vdW-DF-cx run on cubic FeNi [Pm-3m] finished: cell volume per atom = 11 Å³ per atom; vs experiment: FeNi (P4/mmm): volume 11.49 Å³/atom (diffraction)
PBE+D3(BJ) run on cubic SbBa3 [Fm-3m] finished: mean density of states in a window of roughly ±0.2 eV centred on EF = 1.526 states/eV per atom, average vF = 3.131 10⁵ m/s
PBEsol run on zinc blende ZnO, under uniaxial strain of -1.5% in the [111] direction (remark: without LO-TO splitting) finished: highest optical phonon frequency at Γ = 390 cm^-1; vs experiment: unstrained ZnO (P63mc): highest zone-centre phonon 551.7 cm⁻¹ (single crystal, 10 K, inelastic neutron scattering)
PBEsol run on defect chalcopyrite CdGa2Te4 [I-4], +1% biaxial strain in the (100) plane finished: hole effective mass (harmonic mean over directions) = 0.191 m₀, ΔE vs. the undeformed cell = 0.813 meV per atom, direction-averaged in-plane stress σip (positive for tension) = 0.466 GPa
PBEsol run on hexagonal HfTa2NbN4 [P-6m2], ordered, space group P-6m2, 40% unlike pairs finished: mean density of states in a window of roughly ±0.4 eV centred on EF = 0.228 states/eV per atom, energy relative to the P3m1 ordering with 20% unlike pairs = -5.271 meV per atom
PET-OMAD-S (machine-learned potential) run on rhombohedral B5P3Sb2 [R3m] finished: modulus of rigidity (Hill average) = 95.36 GPa, Young's modulus (Voigt–Reuss–Hill average) = 231.4 GPa, elastic stiffness constant C11 = 271.5 GPa, elastic stiffness constant C12 = 69.64 GPa, elastic stiffness constant C13 = 56.10 GPa, elastic stiffness constant C33 = 303.9 GPa
r²SCAN+rVV10 run on ZnSnO2 [P4/nmm] finished: average electron effective mass = 0.35 m₀
PBE run on monoclinic ZnSnO3 [C2/m], under 3 GPa pressure finished: longest Sn–neighbour distance in the first coordination sphere = 2.212 Å, change in cell volume = -2.428 %
LDA run on monoclinic Zr2TiGeO8 [Cm] (remark: doubtful) finished: average electron effective mass = 7.28 m₀
WC run on cubic Hg2O [Pn-3m] finished: cell volume per atom = 23 Å³ per atom
r²SCAN run on orthorhombic WGeO4 [Pnna], -0.5% biaxial strain parallel to (010) (remark: doubtful) finished: hole effective mass (harmonic mean over directions) = 2.744 m₀
PBE run on wurtzite AlAs finished: cell volume per atom = 24 Å³ per atom; vs experiment: AlAs (F-43m): volume 22.67 Å³/atom (diffraction)
PBEsol run on rhombohedral LiWO3 [R-3c] finished: mean density of states in a window of roughly ±0.2 eV centred on EF = 0.266 states/eV per atom, modulus of rigidity (Hill average) = 92.09 GPa, Young's modulus (Voigt–Reuss–Hill average) = 229.7 GPa, elastic stiffness constant C11 = 272.2 GPa, elastic stiffness constant C12 = 49.89 GPa, elastic stiffness constant C13 = 116.8 GPa
PBEsol run on trigonal Ga2NP [P-3m1], under 3 GPa pressure finished: calculated band-gap energy = 0.0 eV
r²SCAN run on trigonal SnSi5C6 [P3m1] finished: calculated band-gap energy = 1.1 eV
WC run on TiWCo4 [R-3m] finished: mean density of states in a window of roughly ±0.4 eV centred on EF = 1.549 states/eV per atom, spin polarisation of the electronic states near the Fermi level = -17.50 %, maximum spin magnetic moment on a single atom = 0.553 μB
PET-OMAD-S (machine-learned potential) run on orthorhombic Cr2MoO9 [Cmmm] finished: modulus of rigidity (Hill average) = 103.4 GPa, Young's modulus (Voigt–Reuss–Hill average) = 256.9 GPa
PET-MAD-S 1.6 (machine-learned potential) run on rhombohedral ordered Na0.5Li0.5PF6 [R-3m] finished: cell volume per atom = 13 Å³ per atom
PBE run on orthorhombic ZnSnCSe [I212121] finished: cell volume per atom = 20 Å³ per atom
PBEsol run on cubic Rb2SiF6 [Fm-3m], +0.5% uniaxial strain along [001] finished: average electron effective mass = 0.53 m₀
PBE run on PrNi2Sb2 [I4/mmm] (remark: not the ground state) finished: lattice parameter along the a axis = 4.358 Å, unit-cell edge length c = 10.85 Å, density = 8.092 g cm⁻³, mean nearest-neighbour (NN) spacing = 2.690 Å
PET-OMAD-S (machine-learned potential) run on 2H-InAs, +1.5% biaxial strain parallel to (0001) finished: minimum optical phonon frequency ω_min at the Γ point (imaginary modes negative) = 39.09 cm^-1
LDA run on orthorhombic ordered HgSe0.75Te0.25 [Pmm2] finished: modulus of rigidity (Hill average) = 14.40 GPa, Young's modulus (Voigt–Reuss–Hill average) = 39.66 GPa, Poisson's ratio (Voigt–Reuss–Hill average) = 0.377, longitudinal wave velocity of the polycrystalline aggregate = 2.985 km/s, polycrystalline transverse sound velocity = 1.325 km/s, Debye temperature ΘD from the average sound velocity = 144.0 K
SevenNet-l3i5 (machine-learned potential) run on Sn4SiGe3 [P3m1] finished: ΔEf = 0.0 eV per atom
MACE-MPA-0 (machine-learned potential) run on rhombohedral BiTiO3 [R3m] finished: modulus of rigidity (Hill average) = 47.23 GPa, Young's modulus (Voigt–Reuss–Hill average) = 123.6 GPa, elastic stiffness constant C11 = 179.7 GPa, elastic stiffness constant C12 = 78.83 GPa, elastic stiffness constant C13 = 74.26 GPa, elastic stiffness constant C33 = 156.2 GPa
PBE run on BaBr2 [Fm-3m], on the lattice of BaCl2 finished: Poisson's ratio (Voigt–Reuss–Hill average) = 0.389, longitudinal wave velocity of the polycrystalline aggregate = 3.543 km/s, polycrystalline transverse sound velocity = 1.508 km/s, Debye temperature ΘD from the average sound velocity = 157.2 K
MACE-MPA-0 (machine-learned potential) run on cubic Tl2SnCl6 [Fm-3m], -1.2% biaxial strain parallel to (001) finished: ΔE vs. the undeformed cell = 0.411 meV per atom, direction-averaged in-plane stress σip (positive for tension) = -0.196 GPa
PBEsol run on monoclinic ordered In0.5Ga0.5P0.5As0.5 [Pm], +2.4% biaxial (100) strain at constant perpendicular cell length finished: mean nearest-neighbour (NN) spacing = 2.463 Å, minimum first-shell distance around In = 2.565 Å, longest In–neighbour distance in the first coordination sphere = 2.670 Å
r²SCAN+rVV10 run on tetragonal LuOCl [P4/nmm] finished: cell volume per atom = 16 Å³ per atom
PBEsol run on rhombohedral ordered Sn1.5Ge1.5N4 [R3], -2.4% biaxial strain parallel to (0001) finished: ΔE vs. the undeformed cell = 11.94 meV per atom, direction-averaged in-plane stress σip (positive for tension) = -5.807 GPa
PBE run on SiO2 [P6322], at 2 GPa (remark: doubtful) finished: minimum optical phonon frequency ω_min at the Γ point (imaginary modes negative) = -33.97 cm^-1
PBEsol run on rhombohedral GaBP2 [R3m], lattice fixed to that of AlBP2 finished: calculated lowest direct band-gap energy E_dir = 1.259 eV